Simulation summary

formula  space group  case  functional  remark  result  measured
cubic TiAs  Fm-3m, #225  -  DFT (LDA)  -  elastic stiffness coefficient c44 43.55 GPa; Poisson's ratio (Hill) 0.275; polycrystalline longitudinal sound velocity 6.124 km s⁻¹; transverse wave speed cT in a polycrystalline solid 3.412 km s⁻¹; θD^el 444.9 K  -
trigonal YAlO3  P3m1, #156  -  PBE+U  -  conduction-band effective mass 0.39 m_0  -
tetragonal Nb5Cu4Si4  I4/m, #87  +1% biaxial strain in the (001) plane  MACE-MPA-0 (machine-learned potential)  -  strain energy 2.542 meV atom⁻¹; mean in-plane normal stress in the tension-positive convention 2.768 GPa  -
cubic Ba2SnTiO6  Fm-3m, #225  -2% uniaxial strain along [110]  rigid-ion Morse (force field)  -  strain energy 4.126 meV atom⁻¹; axial stress under uniaxial loading (tensile positive) -4.981 GPa  -
orthorhombic Ru4IrNi3  Fmm2, #42  -1% biaxial strain in the (010) plane  DFT-PBEsol  -  volume 12.3 A^3/atom  -
gamma′-Fe4N  Pm-3m  no spin  DFT-PBE  -  near-Fermi-level density of states (DOS, window half-width ≈ 0.4 eV) 2.112 states/eV per atom; ΔE relative to the FM-initialized calculation 369.8 meV per Fe atom  -
ZrSn3S8  -  two-dimensional (2D) nanosheet  DFT-HSE06  -  IP 7.30 eV  -
rhombohedral YAlSe3  R-3c, #167  -  DFT-PBEsol  -  volume 22.3 A^3/atom  -
tetragonal Na2TaNbO6  P4/mmm, #123  -  DFT-PBE  doubtful  conduction-band effective mass 0.41 m_0  -
HfZrN2  P-6m2  -  RPBE  doubtful: it includes the strain energy of another functional's geometry  E_form -1.49 eV atom⁻¹  -
hexagonal BeY2As2Te  P-6m2, #187  -  SevenNet-l3i5 (machine-learned potential)  -  E_form -0.86 eV atom⁻¹  -
Na4LiBr5  I4/mmm  -0.5% uniaxial strain along [001]  DFT-PBE  -  strain energy 0.073 meV atom⁻¹; axial stress under uniaxial loading (tensile positive) -0.178 GPa  -
6H-ZnS  -  -1.5% biaxial strain in the (0001) plane  GLLB-SC  -  theoretical E_gap 3.54 eV  unstrained ZnS (6H, P63mc): band gap 3.84 eV
hexagonal Ge3Sn3N8  P-6, #174  -  PET-OMat-S (machine-learned potential)  -  volume 14.7 A^3/atom  -
orthorhombic Cd2SeSO8  Amm2, #38  -  PBE+D3(BJ)  -  conduction-band effective mass 0.41 m_0  -
tetragonal SnSi4Ge5  I-4, #82  -1.6% uniaxial strain along [001]  GFN1-xTB (tight binding)  -  strain energy 1.362 meV atom⁻¹; axial stress under uniaxial loading (tensile positive) -1.116 GPa  -
monoclinic Zn2As2O7  C2/m, #12  at 3 GPa  DFT-PBE  -  volume 12.1 A^3/atom  Zn2As2O7 (C2/c) at ambient pressure: volume 12.13 Å³/atom (240 K, diffraction)
monoclinic HfV2TiSi8  Cm, #8  +1% biaxial strain in the (001) plane  DFT-r2SCAN  -  near-Fermi-level density of states (DOS, window half-width ≈ 0.4 eV) 0.430 states/eV per atom; strain energy 2.062 meV atom⁻¹; mean in-plane normal stress in the tension-positive convention 2.290 GPa  -
BaCaW2O8  I-4  -1% biaxial strain in the (001) plane  DFT (LDA)  -  strain energy 1.329 meV atom⁻¹; mean in-plane normal stress in the tension-positive convention -1.547 GPa  -
Sr2CP2Cl2  C2/m  -3% biaxial strain in the (001) plane  DFT (LDA)  -  hole eff. mass (directional harmonic avg.) 0.737 m_0; strain energy 4.894 meV atom⁻¹; mean in-plane normal stress in the tension-positive convention -1.063 GPa  -
rock-salt GaP  Fm-3m, #225  at 1.5 GPa  vdW-DF-cx  doubtful: it includes the strain energy of another functional's geometry  enthalpy relative to the P63/mmc phase -262.1 meV atom⁻¹  -
trigonal MgZn3S2Se2  P3m1, #156  at 4 GPa  PET-OMat-S (machine-learned potential)  -  volume 21.3 A^3/atom  -
cubic K3Sb  Fm-3m  -  SCAN  -  volume 37.5 A^3/atom  volume 38.29 Å³/atom (diffraction)
orthorhombic MgSiSb2O8  Amm2, #38  -  MACE-MPA-0+D3(BJ) (machine-learned potential)  without LO-TO splitting  highest Γ-point phonon frequency 886 cm-1  -
SnSb2Se2Te2  -  sheet  DFT-PBE  -  theoretical E_gap 0.19 eV  -
cubic BaZrO3  Pm-3m  +1.5% uniaxial strain along [001]  DFT-r2SCAN  doubtful  hole eff. mass (directional harmonic avg.) 1.306 m_0  -
tetragonal Ba2ZrTiO6  P4mm, #99  -1% biaxial strain in the (001) plane  DFT-PBE  -  strain energy 2.852 meV atom⁻¹; mean in-plane normal stress in the tension-positive convention -3.049 GPa  -
trigonal Ga7AlSb8  P3m1, #156  -  PW91  doubtful: it includes the strain energy of another functional's geometry  E_form -0.16 eV atom⁻¹  -
orthorhombic CuO  Cmce, #64  -  rVV10  -  near-Fermi-level density of states (DOS, window half-width ≈ 0.4 eV) 0.733 states/eV per atom  -
monoclinic HfTi3Si3Ge  Pm, #6  -  PET-OMAD-S (machine-learned potential)  -  arithmetic mean of the Voigt and Reuss shear moduli 86.92 GPa; Hill-averaged Young's modulus 216.3 GPa; Poisson's ratio (Hill) 0.244; polycrystalline longitudinal sound velocity 6.304 km s⁻¹; transverse wave speed cT in a polycrystalline solid 3.666 km s⁻¹; θD^el 487.0 K  -
CdCl2-type CoCl2  -  -2.25% biaxial strain in the (0001) plane  rev-vdW-DF2  -  volume 19.3 A^3/atom  unstrained CoCl2 (R-3m): volume 21.09 Å³/atom (diffraction)
monoclinic Ge2SeTe  Cm, #8  -0.75% uniaxial strain along [010]  HSE06@PBE  -  theoretical E_gap 0.64 eV  -